According to rev-vdW-DF2, orthorhombic SiSe2 (+3% isotropic strain within the (001) plane) has an E_strained − E_unstrained of 2.901 meV atom⁻¹ and an average in-plane normal stress (+ tensile, − compressive) of 0.605 GPa.
According to DFT-r2SCAN, intermetallic K2CdPb in No. 63 has a Hill-averaged shear modulus G_H of 8.35 GPa, a polycrystalline Young's modulus (Hill) of 20.96 GPa, a Voigt-Reuss-Hill Poisson ratio ν_VRH of 0.255, a longitudinal wave speed c_L in a polycrystal of 2.439 km/s, a transverse sound velocity v_t of the polycrystalline aggregate of 1.399 km/s and a Debye temperature derived from elastic moduli of 136.8 K.
According to DFT-PBEsol, ordered Mg0.25Zn0.75S0.75Te0.25 in No. 156 (remark: without LO-TO splitting) has a maximum zone-center phonon frequency (no LO-TO splitting) of 381 cm^-1.
According to DFT-r2SCAN, the zirconium tantalum gallium carbide ZrTaGaC in No. 164 has a ρ of 9.463 g cm⁻³, a mean nearest-neighbor separation of 2.388 Å, an a of 3.222 Å, a lattice parameter c of 13.81 Å and an average distance from the Zr site to its 3 nearest neighbors of 2.268 Å.
According to DFT-r2SCAN, intermetallic Gd2Au2In in No. 127 has a C33 of 116.3 GPa, a C44 of 45.83 GPa, a largest local spin magnetic moment μ_spin of 7.172 Bohr magnetons, a Voigt-Reuss-Hill Poisson ratio ν_VRH of 0.313, a longitudinal wave speed c_L in a polycrystal of 3.438 km/s and a transverse sound velocity v_t of the polycrystalline aggregate of 1.794 km/s.
According to MACE-MPA-0 (machine-learned potential), intermetallic Pt4Pd4Ga in No. 139 has a wavenumber of the lowest-lying optical phonon at the Brillouin zone centre (negative if imaginary) of 80.56 cm^-1.
According to DFT-r2SCAN, body-centered cubic Mo has a volume of 15.7 Å^3/atom. Experiment gives it a volume of 15.58 Å³/atom (diffraction).
At the DFT-r2SCAN level, Sn3Zn3Se5Te in No. 156 shows a reflectance at 589 nm of 26.14 %, a RI at 589 nm of 2.954, an Im(ñ) at 589 nm of 0.603, a RI at 193 nm of 1.454 and an Im(ñ) at 193 nm of 2.053.